{"compound": "cubic strontium difluoride", "space_group": "Fm-3m", "lab value": "bulk modulus 74 GPa", "method": "r2SCAN meta-GGA", "K_0 [GPa]": 74}
{"compound": "CsRb2TlBr4", "space_group": "P2/m", "method": "r2SCAN+rVV10", "K_0 [GPa]": 17}
{"compound": "Ru2ZrGa", "space_group": "Fm-3m", "method": "r2SCAN meta-GGA", "K_0 [GPa]": 205}
{"compound": "C13H16Br2Zr", "space_group": "P-1", "method": "r2SCAN+rVV10", "K_0 [GPa]": 10}
{"compound": "CuMg30FeO32", "space_group": "P4/mmm", "method": "r2SCAN+U", "K_0 [GPa]": 167}
{"compound": "MnScInTe3", "space_group": "Cmcm", "method": "r2SCAN+rVV10", "K_0 [GPa]": 29}
{"compound": "Mn2FeNi9", "space_group": "P4/mmm", "method": "r2SCAN meta-GGA", "K_0 [GPa]": 198}
{"compound": "Y6Bi3As2Te", "space_group": "C2/m", "method": "r2SCAN+rVV10", "K_0 [GPa]": 69}
{"compound": "Sr2YPtO6", "space_group": "P21/c", "method": "r2SCAN meta-GGA", "K_0 [GPa]": 149}
{"compound": "ScTiRh6", "space_group": "P4/mmm", "method": "r2SCAN meta-GGA", "K_0 [GPa]": 224}
{"compound": "MgRuIrSi", "space_group": "F-43m", "method": "r2SCAN meta-GGA", "K_0 [GPa]": 228}
{"compound": "MoPt2GeSi2", "space_group": "Pmc21", "method": "r2SCAN meta-GGA", "K_0 [GPa]": 198}
{"compound": "La2Ir4ZnP3", "space_group": "P-4m2", "method": "r2SCAN meta-GGA", "K_0 [GPa]": 181}
{"compound": "BaLaAgTe3", "space_group": "Cmcm", "method": "r2SCAN+rVV10", "K_0 [GPa]": 37}
{"compound": "Sr2AgAu", "space_group": "Amm2", "method": "r2SCAN meta-GGA", "K_0 [GPa]": 36}
{"compound": "Ti6MnSn2", "space_group": "P-62m", "method": "r2SCAN meta-GGA", "K_0 [GPa]": 112}
{"compound": "Sc2RuGa", "space_group": "P4/mmm", "method": "r2SCAN meta-GGA", "K_0 [GPa]": 113}
{"compound": "BaSrCa2Zn", "space_group": "P4/mmm", "method": "r2SCAN meta-GGA", "K_0 [GPa]": 17}
{"compound": "Mg2CoGa", "space_group": "P63/mmc", "method": "r2SCAN meta-GGA", "K_0 [GPa]": 70}
{"compound": "Ag4Zn7Ga", "space_group": "P-3m1", "method": "r2SCAN meta-GGA", "K_0 [GPa]": 95}
{"compound": "AlAsO4", "space_group": "P3121", "lab value": "bulk modulus 36 GPa (low-quartz type, single crystal, single-crystal X-ray diffraction in diamond-anvil cell)", "method": "r2SCAN meta-GGA", "K_0 [GPa]": 35}
{"compound": "Ba2TaMoO6", "space_group": "Fm-3m", "method": "r2SCAN+U", "K_0 [GPa]": 169}
{"compound": "Ba4MgSb3O12", "space_group": "Im-3m", "method": "r2SCAN meta-GGA", "K_0 [GPa]": 136}
{"compound": "Y4N3S", "space_group": "R-3m", "method": "r2SCAN meta-GGA", "K_0 [GPa]": 142}
{"compound": "RuAu2Zn5", "space_group": "I4/mmm", "method": "r2SCAN meta-GGA", "K_0 [GPa]": 139}
{"compound": "EuFe4Sb12", "space_group": "Im-3", "method": "r2SCAN meta-GGA", "K_0 [GPa]": 73}
{"compound": "Cu6TaNbTe8", "space_group": "P-4m2", "method": "r2SCAN+rVV10", "K_0 [GPa]": 38}
{"compound": "LaYAgAl", "space_group": "P4mm", "method": "r2SCAN meta-GGA", "K_0 [GPa]": 59}
{"compound": "AuScO2", "space_group": "R-3m", "method": "r2SCAN meta-GGA", "K_0 [GPa]": 150}
{"compound": "W2IrPt", "space_group": "Pmm2", "method": "r2SCAN meta-GGA", "K_0 [GPa]": 342}
{"compound": "Ca5As4", "space_group": "Cmce", "method": "r2SCAN+rVV10", "K_0 [GPa]": 52}
{"compound": "Sr3La3Si4", "space_group": "Amm2", "method": "r2SCAN meta-GGA", "K_0 [GPa]": 48}